How well do first-principles methods describe Ba3Ga2N4 (Pnna)?

### Volume
| source | value | notes |
|---|---|---|
| experiment | 18.23 Å³/atom | diffraction |
| r2SCAN | 18.21 Å³/atom | calculated |
| r2SCAN+rVV10 | 17.95 Å³/atom | calculated |
| HSE06 | 18.12 Å³/atom | calculated |

### Density
| source | value | notes |
|---|---|---|
| experiment | 6.148 g/cm³ | orthorhombic, calculated from X-ray cell |
| r2SCAN | 6.15 g/cm³ | calculated |
| HSE06 | 6.19 g/cm³ | calculated |
| r2SCAN+rVV10 | 6.24 g/cm³ | calculated |